Computed values

1. MgBe2N2 (P-3m1): HSE06+D3 cell volume per atom 7 A^3/atom [measured: volume = 7.70 Å³/atom (diffraction)]
2. YI3 (yttrium triiodide) (R-3, No. 148): r2SCAN+D4 cell volume per atom 44 A^3/atom [measured: volume = 42.23 Å³/atom (293 K, diffraction)]
3. BeScAlO4 (Pnma, No. 62): r2SCAN cell volume per atom 9 A^3/atom
4. Rb2Pt (Fm-3m, No. 225): rev-vdW-DF2 cell volume per atom 40 A^3/atom
5. LiOH (P4/nmm): r2SCAN+rVV10 cell volume per atom 8 A^3/atom [measured: volume = 9.08 Å³/atom (diffraction)]
6. LaPa4 (P4/nmm): r2SCAN cell volume per atom 27 A^3/atom
7. CrB-type tungsten monoboride: r2SCAN cell volume per atom 10 A^3/atom [measured: WB (I41/amd): volume = 10.27 Å³/atom (diffraction)]
8. HoRuGa3 (Pm-3m): r2SCAN cell volume per atom 17 A^3/atom